First-principles data

Crystal; Space group; System; Theory; Remark; Result; observed
NbWC; P4/nmm; -; PET-MAD-S 1.6 (machine-learned potential); without LO-TO splitting; top optical phonon 694 cm-1; -
hexagonal LaCu2; P6/mmm; -; r2SCAN; -; phonon-limited resistivity at 300 K 19.4 μΩ cm; -
half-Heusler MgPtSb; -; -; PBEsol; -; volume 20.6 Å³/atom; -
perovskite-type YRh3B; -; -; PBE; -; volume 14.9 Å³/atom; volume = 14.44 Å³/atom (diffraction)
rhombohedral Mg2PI; R-3m; -; PBEsol; -; "hole mass (harmonic mean over directions) 0.364 m_e; shear modulus (Hill average) 26.59 GPa; Young's modulus (Hill average) 67.34 GPa; elastic constant C11 108.6 GPa; elastic constant C12 28.54 GPa"; -
2H-SnS2; P-3m1; -0.75% biaxial strain in the (0001) plane; r2SCAN+rVV10; -; "hole mass (harmonic mean over directions) 1.581 m_e; energy relative to the unstrained cell 1.371 meV/atom; mean in-plane stress, positive in tension -1.277 GPa"; -
Au; Fm-3m; +1% biaxial strain in the (001) plane; LDA; -; calculated band gap 0.00 eV; unstrained Au (Fm-3m): band gap = 0 eV (a metal, no gap)
zincblende zinc telluride; -; -; PBEsol; -; "hole mass (harmonic mean over directions) 0.184 m_e; shear modulus (Hill average) 24.15 GPa; Young's modulus (Hill average) 62.75 GPa; elastic constant C11 72.94 GPa; elastic constant C12 41.61 GPa"; hole mass = 0.68 m_e (zincblende, 300 K), shear modulus = 23.5 GPa, Young's modulus = 61.1 GPa, C11 = 71.5 GPa (cubic, single crystal, 298 K), C12 = 40.7 GPa (cubic)